First-principles data

Calculations on W2TaMo [P4/mmm] with EAM (force field) (remark: without LO-TO splitting) yield a highest zone-center phonon frequency of 233 cm⁻¹. With SevenNet-0 (machine-learned potential), we obtain for Hg2Mg2SeTe3 [Pmm2] (remark: without LO-TO splitting) a highest zone-center phonon frequency of 237 cm⁻¹. Calculations on Ge7Si5 [C2] with PBEsol (remark: without LO-TO splitting) yield a highest zone-center phonon frequency of 460 cm⁻¹. Calculations on CdI2-type TiTe2 (on the lattice of ZrTe2) with PBE+D3(BJ) (remark: without LO-TO splitting) yield a highest zone-center phonon frequency of 245 cm⁻¹. Calculations on In4GaAlN6 [P3m1] with PET-OMAD-S (machine-learned potential) (remark: without LO-TO splitting) yield a highest zone-center phonon frequency of 730 cm⁻¹. Calculations on InSi2NbO8 [I-4m2] with PET-MAD-S 1.6 (machine-learned potential) (remark: without LO-TO splitting) yield a highest zone-center phonon frequency of 1026 cm⁻¹. Calculations on TaAs [I41md] (+1.6% biaxial strain in the (001) plane) with PBEsol (remark: without LO-TO splitting) yield a highest zone-center phonon frequency of 255 cm⁻¹. Measurements on unstrained TaAs (non-centrosymmetric body-centred tetragonal, I41md) find a highest zone-centre phonon of 260.9 cm⁻¹ (single crystal, 300 K, polarized Raman scattering). Calculations on Pb2Li7 [Cmmm] with PET-OMAD-S (machine-learned potential) (remark: without LO-TO splitting) yield a highest zone-center phonon frequency of 360 cm⁻¹. With PET-MAD-S 1.6 (machine-learned potential), we obtain for SnAuLi2 [F-43m] (remark: without LO-TO splitting) a highest zone-center phonon frequency of 342 cm⁻¹. Calculations on Si-XII (+1% biaxial strain in the (0001) plane) with r2SCAN (remark: without LO-TO splitting) yield a highest zone-center phonon frequency of 466 cm⁻¹. As measured, unstrained Si (diamond, Fd-3m) has a highest zone-centre phonon of 520.2 cm⁻¹ (single crystal, 298 K, Raman scattering). Calculations on NiMnCs2I6 [P-3m1] with PET-OMat-S (machine-learned potential) (remark: without LO-TO splitting) yield a highest zone-center phonon frequency of 155 cm⁻¹. Calculations on Al2NP [R-3m] with MACE-MPA-0 (machine-learned potential) (remark: without LO-TO splitting) yield a highest zone-center phonon frequency of 341 cm⁻¹. With MACE-MPA-0 (machine-learned potential), we obtain for Rh2Sr3O7 [I4/mmm] (remark: without LO-TO splitting) a highest zone-center phonon frequency of 553 cm⁻¹. Calculations on hcp Mg [P63/mmc] (-3.6% biaxial strain in the (11-20) plane, other dimensions held) with MACE-MPA-0 (machine-learned potential) (remark: without LO-TO splitting) yield a highest zone-center phonon frequency of 264 cm⁻¹. In the lab, unstrained Mg (hcp, P63/mmc) shows a highest zone-centre phonon of 7.23 THz (290 K, Γ3+ mode, from force-constant fit to measured phonon data). Calculations on MoWS4 [P-6m2] (+1% uniaxial strain along [0001]) with rev-vdW-DF2 (remark: without LO-TO splitting) yield a highest zone-center phonon frequency of 459 cm⁻¹. Calculations on Ga2PSb [P-4m2] (+1% biaxial strain in the (001) plane) with PET-MAD-S 1.6 (machine-learned potential) (remark: without LO-TO splitting) yield a highest zone-center phonon frequency of 319 cm⁻¹. Calculations on CaF2 [Fm-3m] (-1% biaxial strain in the (111) plane) with LDA (remark: without LO-TO splitting) yield a highest zone-center phonon frequency of 346 cm⁻¹. When unstrained CaF2 (fluorite, Fm-3m) is measured, the highest zone-centre phonon is 323 cm⁻¹ (single crystal, 300 K, Raman spectroscopy). Calculations on a 2D sheet of GaInSe2 (+4% biaxial strain in its plane) with LDA (remark: without LO-TO splitting) yield a highest zone-center phonon frequency of 259 cm⁻¹. Calculations on SnGe3 [P-3m1] (+1.6% biaxial strain in the (0001) plane) with LDA (remark: without LO-TO splitting) yield a highest zone-center phonon frequency of 272 cm⁻¹. Calculations on wurtzite GaN with PBE (remark: without LO-TO splitting) yield a highest zone-center phonon frequency of 653 cm⁻¹. Measurements on GaN (P63mc) find a highest zone-centre phonon of 692 cm⁻¹ (300 K, inelastic x-ray scattering). Calculations on rock salt InP [Fm-3m] with PBEsol (remark: without LO-TO splitting) yield a highest zone-center phonon frequency of 173 cm⁻¹. When InP (zinc blende, F-43m) is measured, the highest zone-centre phonon is 305 cm⁻¹ (single crystal, 300 K, Raman scattering). Calculations on Na3OCl [Pm-3m] (-1% biaxial strain in the (001) plane) with LDA (remark: without LO-TO splitting) yield a highest zone-center phonon frequency of 473 cm⁻¹. Calculations on FeMnIn2O6 [P-6m2] with CHGNet 0.3.0 (machine-learned potential) (remark: without LO-TO splitting) yield a highest zone-center phonon frequency of 521 cm⁻¹. With PBE, we obtain for cubic perovskite CaCsBr3 (remark: without LO-TO splitting) a highest zone-center phonon frequency of 182 cm⁻¹. Calculations on CsCl-type PdAl (+1.6% uniaxial strain along [110]) with revPBE (remark: without LO-TO splitting) yield a highest zone-center phonon frequency of 228 cm⁻¹. With PBEsol+D3, we obtain for trigonal Te (remark: without LO-TO splitting) a highest zone-center phonon frequency of 127 cm⁻¹. In the lab, it shows a highest zone-centre phonon of 142 cm⁻¹ (crystalline tellurium, Raman scattering). With GFN1-xTB (tight binding), we obtain for Ga5InP6 [Cm] (remark: without LO-TO splitting) a highest zone-center phonon frequency of 351 cm⁻¹. With PET-OMat-S+D3(BJ) (machine-learned potential), we obtain for PbCu2SiSe4 [I-4] (remark: without LO-TO splitting) a highest zone-center phonon frequency of 365 cm⁻¹. With PBE+D3(BJ), we obtain for GeSiC2 [P-6m2] (+0.75% biaxial strain in the (0001) plane) (remark: without LO-TO splitting) a highest zone-center phonon frequency of 893 cm⁻¹. With MACE-MPA-0 (machine-learned potential), we obtain for AlBiSc2O6 [R32] (remark: without LO-TO splitting) a highest zone-center phonon frequency of 690 cm⁻¹. Calculations on SnMg2GeO6 [R3] with rigid-ion Morse (force field) (remark: without LO-TO splitting) yield a highest zone-center phonon frequency of 847 cm⁻¹. With PET-OMat-S (machine-learned potential), we obtain for AgCuAu2Sn2 [Cmcm] (remark: without LO-TO splitting) a highest zone-center phonon frequency of 172 cm⁻¹.